Sc2PtAl in P4/mmm, (101)-oriented surface | r2SCAN (remark: perhaps lowered by a distortion) | surface energy 1.46 J/m2
AlGe4 in R-3m | r2SCAN | net moment 0.00 μB/atom
zinc diarsenide (ZnAs2) in I41/amd | r2SCAN+rVV10 | volume 22.4 Å³/atom; vs experiment: ZnAs2 (P21/c): volume 23.29 Å³/atom (diffraction)
Mg3O2 in I4/mmm | r2SCAN | density 2.98 g/cm³ | energy above competing phases 222 meV/atom | cohesive energy 4.32 eV/atom | states at Fermi level 0.08 per eV per atom
ZrNb2O6 in P21/c | a learned potential, quasi-harmonic to first order, on a structure that the potential relaxed and DFT didn't | mean linear thermal expansion at 300 K by a learned potential 1.4 10⁻⁶/K | mean linear thermal expansion from 300 to 1000 K by a learned potential 2.4 10⁻⁶/K | mean Grüneisen parameter at 300 K by a learned potential 0.37 | thermal pressure coefficient at 300 K by a learned potential 0.98 MPa/K
LiBa2Sr2AlMo2O12 in I41/amd | r2SCAN | energy of formation -2.86 eV/atom
AgZnBSe3 in I-42d | r2SCAN+rVV10 | energy of formation -0.32 eV/atom
BaZnSbTe4 in P21/c | r2SCAN | energy of formation -0.77 eV/atom
Mg4In14Sb17 in Imm2 | r2SCAN+rVV10 | density 5.28 g/cm³ | energy above competing phases 29 meV/atom | cohesive energy 2.84 eV/atom | states at Fermi level 0.18 per eV per atom
Ta6NbBi in Pmm2 | r2SCAN | energy of formation 0.04 eV/atom
Ba12Lu5Bi9O42 in C2/m | r2SCANh | energy of formation -2.31 eV/atom
Co2Pd7Te6 in C2 | r2SCAN | largest atomic moment 1.59 μB | magnetisation 0.00 T | size of the spin polarisation at Fermi level 0.00 % | lead of parallel spins over the best other order -8 meV per magnetic atom
In5C3 in P-3m1 | r2SCAN | theoretical band gap 0.00 eV
Mn5As2Te2 in P-4m2 | HSE06 | theoretical band gap 1.34 eV
V3Mn3Ga2 in Pn-3m | r2SCAN | volume 13.7 Å³/atom
Cu4SnO4 in P1 | r2SCAN+rVV10 | largest atomic moment 0.60 μB | magnetisation 0.00 T | size of the spin polarisation at Fermi level 0.00 % | lead of parallel spins over the best other order -70 meV per magnetic atom
Sb2B9N9 in P321 | the RPA on formation and cohesion (on r2SCAN's orbitals) | formation energy by the RPA -1.15 eV per atom | cohesive energy by the RPA 6.09 eV per atom
Er2Fe14Co3 in R-3m | r2SCAN (remark: 4f moments left out) | largest atomic moment 2.96 μB | magnetisation 1.89 T | size of the spin polarisation at Fermi level 38 % | lead of parallel spins over the best other order 134 meV per magnetic atom
SrBi5O9 in P1 | r2SCAN+rVV10 | net moment per magnetic atom with spins free to turn 0.00 μB
WFeSi2 in P21 | r2SCAN (remark: the magnetic order is undecided) | largest atomic moment 1.49 μB | magnetisation 0.20 T | size of the spin polarisation at Fermi level 40 %
Ti2NbSn in P42/mmc, (111)-oriented surface | r2SCAN | work function 3.85 eV
BaTi5GaN2 in I4mm | r2SCAN | density 5.62 g/cm³ | energy above competing phases 325 meV/atom | cohesive energy 5.02 eV/atom | states at Fermi level 0.82 per eV per atom
CaMn2Fe14O24 in Cm | r2SCAN+U | density 4.70 g/cm³ | energy above competing phases 56 meV/atom
Co2Zr2TaN5 in Cm | r2SCAN+rVV10 | net moment 0.00 μB/atom